Calculated properties

r²SCAN+rVV10 predicts that RbGeBr3 in P213, #198 has a volume of 38.2 Å³ per atom. Measurements on RbGeBr3 (Pna21) find a volume of 34.80 Å³/atom (diffraction).

r²SCAN+U predicts that MgVMoO4 in Imma, #74 has a volume of 11.4 Å³ per atom.

DFT-r2SCAN predicts that YPtGa in P-62m has a volume of 19.6 Å³ per atom.

r²SCAN+rVV10 gives Rb4BiSnI3 in R3m a volume of 44.7 Å³ per atom.

r²SCAN+rVV10 gives Cd3MnTe4 in Pnma, #62 a volume of 33.8 Å³ per atom.

r²SCAN+rVV10 gives Pt2HgPo3 in P-3m1, #164 a volume of 26.5 Å³ per atom.

DFT-r2SCAN gives Zr6Ag5 in I4/mmm, #139 a volume of 20.6 Å³ per atom.

PBE+U gives NiTcO3 in R-3, #148 a volume of 10.6 Å³ per atom.

r²SCAN+rVV10 predicts that KCrSe2 in R-3m has a volume of 23.1 Å³ per atom.

r²SCAN+rVV10 predicts that Li3Lu2As3 in R-3m has a volume of 18.1 Å³ per atom.

DFT-r2SCAN predicts that Li8MnO6 in R-3, #148 has a volume of 7.9 Å³ per atom.

DFT-PBEsol gives Na4GeO4 in P-43m a volume of 13.2 Å³ per atom.